[PBE] ordered Mg0.5Zn0.5O (No. 8): a-axis lattice constant = 21.65 Å, unit-cell parameter b = 3.302 Å, lattice parameter c = 5.695 Å, D_calc = 4.114 g cm⁻³, mean distance to the closest neighbouring atom = 1.991 Å, conventional unit-cell parameter β = 105.1 °
[PBEsol] CdHgZr2S6 (R32): a-axis lattice constant = 6.607 Å, lattice parameter c = 17.50 Å, D_calc = 5.178 g cm⁻³, mean distance to the closest neighbouring atom = 2.486 Å, min. Cd–1NN distance = 2.473 Å, maximum first-shell Cd–neighbour separation r_max = 2.473 Å
[PBEsol] AlGa2N3 (No. 156), (0001) in-plane biaxial strain of +3%: a-axis lattice constant = 3.247 Å, lattice parameter c = 7.626 Å, D_calc = 4.973 g cm⁻³, mean distance to the closest neighbouring atom = 1.935 Å, min. N–1NN distance = 1.893 Å, maximum first-shell N–neighbour separation r_max = 1.978 Å
[PBEsol] NbZr2TiSi4 (No. 47), (001) in-plane biaxial strain of +2.4%: a-axis lattice constant = 3.808 Å, unit-cell parameter b = 4.679 Å, lattice parameter c = 7.421 Å, D_calc = 5.470 g cm⁻³, mean distance to the closest neighbouring atom = 2.627 Å, min. Si–1NN distance = 2.579 Å
[LDA] anti-Ruddlesden-Popper Ca4P2O: a-axis lattice constant = 4.410 Å, lattice parameter c = 14.73 Å, D_calc = 2.763 g cm⁻³, mean distance to the closest neighbouring atom = 2.476 Å, min. O–1NN distance = 2.205 Å, maximum first-shell O–neighbour separation r_max = 2.205 Å; vs expt.: a = 4.497 Å
[PBE] ScLaSi2O7 (No. 5), (001) in-plane biaxial strain of -1%: a-axis lattice constant = 6.902 Å, unit-cell parameter b = 8.805 Å, lattice parameter c = 4.768 Å, D_calc = 4.099 g cm⁻³, mean distance to the closest neighbouring atom = 1.745 Å, min. Sc–1NN distance = 2.079 Å
[PBEsol] Ni2FeMn (No. 123), (001) in-plane biaxial strain of -2%: a-axis lattice constant = 3.432 Å, lattice parameter c = 3.604 Å, D_calc = 8.928 g cm⁻³, mean distance to the closest neighbouring atom = 2.427 Å, min. Mn–1NN distance = 2.427 Å, maximum first-shell Mn–neighbour separation r_max = 2.488 Å
[PBE+D3(BJ)] ordered W0.5Mo0.5SeTe (No. 11), (001) in-plane biaxial strain of +0.8%: a-axis lattice constant = 6.142 Å, unit-cell parameter b = 3.390 Å, lattice parameter c = 13.31 Å, D_calc = 8.363 g cm⁻³, mean distance to the closest neighbouring atom = 2.627 Å, min. Se–1NN distance = 2.519 Å
[PBEsol] HfO2 (No. 29), -2.4% uniaxial strain parallel to [010]: a-axis lattice constant = 5.249 Å, unit-cell parameter b = 4.878 Å, lattice parameter c = 5.052 Å, D_calc = 10.81 g cm⁻³, mean distance to the closest neighbouring atom = 2.037 Å, min. O–1NN distance = 2.005 Å; vs expt.: unstrained HfO2 (phase not stated): density = 10.2 g/cm³
[PBE] TaNbV2O10 (Pm): a-axis lattice constant = 4.035 Å, unit-cell parameter b = 3.747 Å, lattice parameter c = 12.44 Å, D_calc = 4.729 g cm⁻³, mean distance to the closest neighbouring atom = 1.778 Å, conventional unit-cell parameter β = 90.00 °
[r2SCAN] RuTiTe (No. 216), (111) in-plane biaxial strain of +4.5%: a-axis lattice constant = 6.209 Å, D_calc = 7.710 g cm⁻³, mean distance to the closest neighbouring atom = 2.556 Å, min. Ru–1NN distance = 2.509 Å, maximum first-shell Ru–neighbour separation r_max = 2.746 Å, strain perpendicular to the (111) plane = -4.160 %
[PBE] PbCdTe2 (C2/m), -1% biaxial strain in the (001) plane: a-axis lattice constant = 14.66 Å, unit-cell parameter b = 4.441 Å, lattice parameter c = 7.813 Å, D_calc = 7.616 g cm⁻³, mean distance to the closest neighbouring atom = 3.100 Å, min. Cd–1NN distance = 3.042 Å